According to HSE06, NiAs-type scandium monotelluride (-2% isotropic strain within the (11-20) plane) has a computed Eg of 0.00 eV.

According to SOGGA, Sr3Ga3Ge2SbO14 (space group P321, trigonal) (ε_biax = +3% in the (0001) plane, all other strains zero) has a computed Eg of 2.84 eV.

According to HISS, Zr3Sc3Ru2Pt4 (space group I4/mmm, tetragonal) has a computed Eg of 0.00 eV.

At the HSE06 level, YCo4Ga (space group F-43m) (-2% uniaxial strain along [001]) shows a computed Eg of 0.00 eV.

When unstrained AgAlSe2 (I-42d) is measured, the band gap is 2.55 eV. At the B1WC level, silver aluminium diselenide (space group I-42d, tetragonal) (at the lattice parameters of AgAlS2) shows a computed Eg of 2.71 eV.

According to HSE06, BeMg4Se3Te2 (space group Imm2) has a computed Eg of 2.80 eV.

When Mo (Im-3m) is measured, the band gap is 0 eV (a metal, no gap). According to OFR2, molybdenum (space group Fddd, orthorhombic) has a computed Eg of 0.00 eV.

At the HSE06 level, In7NP6 (space group I-4m2, tetragonal) shows a computed Eg of 0.91 eV.